Computed values

TaSi3C4 (P3m1)
functional: r²SCAN+SOC
DOS near E_F (about ±0.2 eV): 0.279 states/eV per atom

ZnV2O6 (Amm2), biaxially strained by -1% in the (001) plane
functional: DD-r²SCANH
theoretical VBM–CBM gap: 4.4 eV
measured: unstrained ZnV2O6 (C2/m): band gap 2.09 eV (powder, diffuse reflectance)

RbSnP (R3m)
functional: r²SCAN
harmonic mean of the directional hole effective masses: 0.368 m_e

CuAu2Zn (I-4m2)
functional: r²SCAN
DOS near E_F (about ±0.2 eV): 0.281 states/eV per atom
average band velocity magnitude at E_F: 11.90 10⁵ m/s
polarization-averaged intraband plasma energy: 8.305 eV
basal-plane Drude plasma energy ħω_p: 7.961 eV
Drude plasma frequency for light polarized along c: 8.954 eV
ρ_0λ averaged over transport directions: 8.581 10⁻¹⁶ Ω m²